DFT results

Compound	Space group	Case	Functional	Remark	Result	lab value
WNbSTe3	-	freestanding sheet	LDA	-	density of states within about 0.2 eV of the Fermi level 0.489 states/eV per atom	-
TiTaAl2	C2/m	-0.75% uniaxial strain along [010]	r²SCAN	-	theoretical band gap 0.00 eV	-
B3Al3P5As	No. 25	-	WC	-	hole mass (harmonic mean over directions) 0.309 m_e	-
Cu3NbSe2S2	No. 35	-	GLLB-SC	doubtful	electron effective mass 1.11 electron masses	-
wurtzite GaN	P63mc	-	LDA	-	elastic Debye temperature 622.4 K	Debye temperature = 592 K (calorimetric, T→0 limit from published cryogenic heat capacities)
Pb2CGe	No. 115	-	LAK	doubtful: it includes the strain energy of another functional's geometry	formation energy 1.01 eV per atom	-
AuAlTe2	I4/mcm	-	PET-MAD-S 1.6 (machine-learned potential)	-	volume 25.8 Å³ per atom	-
InGaPSb	No. 8	-	r²SCAN	doubtful: the gap is so narrow that the bands may be crossed or inverted	theoretical smallest direct gap 0.100 eV	-
SnSe2 (tin(IV) selenide)	-	freestanding sheet	PBEsol	-	theoretical band gap 0.75 eV	-
SrPbRu2O6	I-42m	-	optB88-vdW	doubtful: it includes the strain energy of another functional's geometry	formation energy -1.79 eV per atom	-
Pt4Co2Ge3	No. 38	-	PET-OMat-S (machine-learned potential)	-	formation energy -0.27 eV per atom	-
B2 PdAl	No. 221	under biaxial strain of -0.5% in the (110) plane	MACE-MPA-0 (machine-learned potential)	-	volume 14.3 Å³ per atom	-
VWSe4	No. 187	-	LDA	-	magnetic moment 0.10 μB per atom	-
VCo2Ge	No. 225	-	PET-OMat-S (machine-learned potential)	-	formation energy -0.24 eV per atom	-
ordered Ge0.75Si0.25	No. 115	-0.75% uniaxial strain parallel to [100]	PBE	-	lowest optical phonon at the zone centre (negative if imaginary) 85.45 cm⁻¹	-
NiAs-type titanium(II) sulfide	-	-	SevenNet-l3i5 (machine-learned potential)	-	volume 14.8 Å³ per atom	volume = 15.18 Å³/atom (diffraction)